Calculated properties

Within LDA, cubic perovskite strontium titanium oxide (ε = -4.5% along [111], all other strain components zero) is found to have a calculated minimum vertical band gap of 1.878 eV. Measurements on unstrained SrTiO3 (cubic perovskite, Pm-3m) find a smallest direct gap of 3.77 eV (single crystal, 300 K, spectroscopic ellipsometry). Within MACE-MPA-0 (machine-learned potential), InY2AlN4 (space group No. 156) (P3m1 chemical order, 30% hetero-pairs) is found to have an E − E(P3m1 order, 40% unlike pairs) of 20.10 meV/atom. Within PBEsol, SnSi2Ge3 (space group No. 119) is found to have a volume of 23.4 Å^3/atom. Within LDA, TiCr3Al2C2 (space group No. 156) (+3.38% shear, axes [1-100] and [11-20]) is found to have a DOS within ~0.2 eV of E_F of 0.616 states/eV per atom. cobalt monosilicide (space group No. 62) was studied in PBEsol, where its total magnetic moment per atom equals 0.11 Bohr magnetons per atom. Within PET-OMat-S (machine-learned potential), W3Co3Ge2Si (space group No. 189) is found to have a bulk modulus of 235 GPa. Within MACE-MPA-0 (machine-learned potential), elemental iron (space group No. 139) ((001) plane strained biaxially by -1%) (remark: doubtful) is found to have a strain energy of 0.855 meV/atom and a ⟨σ_∥⟩ (tension positive) of -1.472 GPa. diamond-cubic germanium was studied in GFN1-xTB (tight binding) (remark: without LO-TO splitting), where its ω_max(Γ) equals 228 cm-1. In experiments on it, the highest zone-centre phonon is 301 cm⁻¹ (Raman spectroscopy). ordered In0.8Al0.2Sb (space group No. 82) was studied in r2SCAN (remark: doubtful: it includes the strain energy of another functional's geometry), where its formation energy per atom equals -0.25 eV atom⁻¹. Within MACE-MPA-0 (machine-learned potential), GeSc2Te4 (space group No. 119) is found to have a volume of 29.6 Å^3/atom. Within PW91, NaBiTi2O6 (space group P4mm) (+0.5% biaxial strain in the (001) plane) (remark: doubtful) is found to have an orientationally averaged effective hole mass (harmonic average) of 1.578 m0. HfZrTiSe6 (space group P3m1) was studied in r2SCAN (remark: doubtful), where its DOS within ~0.2 eV of E_F equals 0.381 states/eV per atom. CaCl2-type vanadium(IV) oxide was studied in PBE+D2 (remark: doubtful: it includes the strain energy of another functional's geometry), where its ΔE relative to I4/m equals -75.07 meV/atom. In2GaAs3 (space group P3m1) was studied in r2SCAN, where its C44 equals 28.54 GPa, its Poisson's ratio from the Hill-averaged bulk and shear moduli equals 0.274, its Vickers hardness (empirical model) equals 4.875 GPa, its polycrystalline longitudinal elastic wave velocity v_l equals 4.357 km/s, its polycrystalline shear wave velocity equals 2.432 km/s and its elastic-constant Debye temperature T_D equals 270.1 K. MnFeNi6 (space group No. 123) (+1.2% axial strain in the [001] direction) was studied in PBE, where its total magnetic moment per atom equals 1.23 Bohr magnetons per atom. ordered GaSe0.875S0.125 (space group No. 156) was studied in HSE06@PBE, where its calculated energy gap equals 1.50 eV. YLuSi2O7 (space group C2) (+1.6% uniaxial strain along [001]) was studied in TPSS, where its orientationally averaged effective hole mass (harmonic average) equals 2.660 m0, its strain energy equals 0.169 meV/atom and its axial stress under uniaxial loading (tensile positive) equals 2.029 GPa. Within PBEsol, CaSrZr2O6 (space group No. 123) is found to have an electron effective mass m* of 0.49 m0. TiMoS2Te2 (space group No. 156) was studied in MS2, where its DOS within ~0.2 eV of E_F equals 0.306 states/eV per atom. Pd2PSb2I (space group No. 4) (at the lattice parameters of Pd2PSb2Br) was studied in r2SCAN, where its DOS within ~0.4 eV of E_F equals 0.361 states/eV per atom. Rb4PCl (space group P-6m2) was studied in PET-MAD-S 1.6 (machine-learned potential), where its lowest ω_opt(Γ) (< 0 if imaginary) equals 32.69 cm-1. Within PET-MAD-S 1.6 (machine-learned potential), V3GeTe5Se (space group Fmm2) is found to have a Voigt–Reuss–Hill shear modulus of 50.73 GPa, a Hill-averaged Young's modulus of 126.8 GPa, a Poisson's ratio from the Hill-averaged bulk and shear moduli of 0.250, a polycrystalline longitudinal elastic wave velocity v_l of 4.523 km/s, a polycrystalline shear wave velocity of 2.612 km/s and an elastic-constant Debye temperature T_D of 312.7 K. Within PET-OMAD-S (machine-learned potential), BaSrHf2O6 (space group No. 123) ((001) plane strained biaxially by -1.5%) is found to have a volume of 13.7 Å^3/atom. In2AlGaSb3As (space group No. 38) was studied in AM05, where its volume equals 30.1 Å^3/atom. NaZnP (space group No. 129) (-3% axial strain in the [001] direction) was studied in PBE, where its volume equals 18.9 Å^3/atom. novgorodovaite (CaCH2O3Cl) was studied in HSE06@PBE, where its calculated energy gap equals 5.20 eV. Within r2SCAN+rVV10, TiMoCo (space group No. 46) ((100) plane strained biaxially by +2.4%) is found to have a DOS within ~0.2 eV of E_F of 1.038 states/eV per atom, a strain energy of 18.11 meV/atom and a ⟨σ_∥⟩ (tension positive) of 8.415 GPa. A sheet of CaI2 was studied in r2SCAN, where its orientationally averaged effective hole mass (harmonic average) equals 0.613 m0. Fe3Pt2Ni3 (space group No. 99) (-1.5% axial strain in the [110] direction) was studied in EAM (force field), where its strain energy equals 0.997 meV/atom and its axial stress under uniaxial loading (tensile positive) equals -1.961 GPa. NiAuSn8 (space group No. 21) ((100) plane strained biaxially by -2.4%) was studied in PBEsol, where its calculated energy gap equals 0.00 eV. Within PBEsol0, GaAl2N3 (space group No. 156) is found to have a calculated minimum vertical band gap of 4.781 eV. Experiment gives GaAl2N3 (alloy, P63mc) a band gap of 4.87 eV (film, optical transmittance and reflectance). PbAs2S4 (space group No. 62) (pressurized to 1.5 GPa) was studied in PBE, where its d_max from As to its first coordination shell equals 2.690 Å and its volume change equals -6.207 %.